First-principles data

## Ta3NbO10 [Pm], +2.4% biaxial strain in the (001) plane
DFT (LDA) results
lattice parameter a: 5.757 Å
lattice parameter b: 3.606 Å
c-axis lattice parameter: 11.72 Å
volumetric mass density: 5.430 g/cm^3
average nearest-neighbor distance: 1.848 Å
minimum first-shell coordination distance d_min of Ta: 1.801 Å

## CrLuO3 [Pnma], (001) in-plane biaxial strain of +1%
DFT-PBEsol results
remark: not the ground state
lattice parameter a: 5.549 Å
lattice parameter b: 7.500 Å
c-axis lattice parameter: 5.074 Å
volumetric mass density: 8.648 g/cm^3
average nearest-neighbor distance: 2.016 Å
minimum first-shell coordination distance d_min of Lu: 2.169 Å
experimental value: CrLuO3 (orthorhombic perovskite (GdFeO3 type), Pnma): a = 5.502, b = 7.481, c = 5.179 Å (295 K, Pnma setting, neutron powder diffraction, on the paper's own axes)